According to PET-MAD-S 1.6+D3(BJ) (machine-learned potential), AgHV₂O₆ (R3, no. 146) has an atomic volume of 10.5 Å³/atom.
According to PBE+rVV10L, Bi₃SbSe₃Te₃ (Pm, no. 6) has a hole effective mass (harmonic mean over directions) of 0.102 m_e.
At the DFT (r2SCAN) level, Al₄ZrC₄ (P3̄m1, no. 164) (+1% strain applied along the [11̄00] axis) shows a length of lattice vector a of 3.363 Å, a c lattice constant of 21.96 Å, a volumetric mass density of 3.842 g/cm^3, an avg. NN distance rNN of 2.042 Å, a d_min(Al–first shell) of 1.916 Å and a distance from Al to its farthest first-shell neighbor of 2.195 Å. In the lab, unstrained Al4ZrC4 (P-3m1) shows a = 3.325, c = 21.972 Å (X-ray powder diffraction).
According to DFT (PBE), Sc₂InGaY₂N₆ (C2, no. 5) has a calculated band gap of 1.22 eV.
At the DFT (PBE) level, 4H-SiC (initialized in form 2 of P63mc) shows a formation energy per atom of -0.27 eV per atom. Experimentally, it has a formation enthalpy of -66.6 kJ/mol (4H).
At the HSE06@PBE level, Al2PSb (F-43m) shows a calculated band gap of 0.94 eV.
At the DFT (PBE) level, LaErPAs (R3m) (+1% uniaxial strain along [0001]) shows a Fermi velocity averaged over the Fermi surface of 1.210 10⁵ m/s, a maximum site-projected spin moment of 2.726 μB, a strain energy Es of 0.637 meV atom⁻¹ and a tension-positive uniaxial stress of 0.775 GPa.
At the MACE-MPA-0 (machine-learned potential) level, RhCo₃Si₄ (R3, no. 146) shows a min. optical phonon freq. at Γ (imag. as negative) of 137.7 cm⁻¹.
At the DFT (PBE) level, W2MoS5Se (Cm) (-2% uniaxial strain along [010]) (remark: doubtful) shows an electron effective mass of 0.54 m_e.
At the DFT (r2SCAN) level, AgCdCoF₆ (P3̄1c, no. 163) shows a maximum site-projected spin moment of 3.010 μB.
At the MACE-MPA-0 (machine-learned potential) level, hcp Cu ((112̄0) biaxial strain, ε∥ = +3%, ε⊥ = 0) (remark: without LO-TO splitting) shows a top zone-centre optical mode of 198 cm⁻¹.
According to DFT (PBE), Mg₂Cd₂SeTe₃ (Amm2, no. 38) (+2% strain applied along the [001] axis) has a length of lattice vector a of 4.532 Å, a lattice parameter b of 9.073 Å, a c lattice constant of 13.11 Å, a volumetric mass density of 4.530 g/cm^3, an avg. NN distance rNN of 2.742 Å and a d_min(Cd–first shell) of 2.733 Å.
At the PBE+U level, Ca₂FeTaO₆ (P2₁/m, no. 11) shows an atomic volume of 12.0 Å³/atom.
According to PBE+D3(BJ), WTiO₄ (P6̄m2, no. 187) (remark: doubtful) has a density of states within about 0.2 eV of the Fermi energy of 0.155 states/eV per atom.
At the PW91 level, beta-Co (without spin polarization) shows a density of states within about 0.4 eV of the Fermi energy of 2.299 states/eV per atom.
According to rigid-ion Morse (force field), CaSrSn₂O₆ (Amm2, no. 38) has a min. optical phonon freq. at Γ (imag. as negative) of -29.95 cm⁻¹.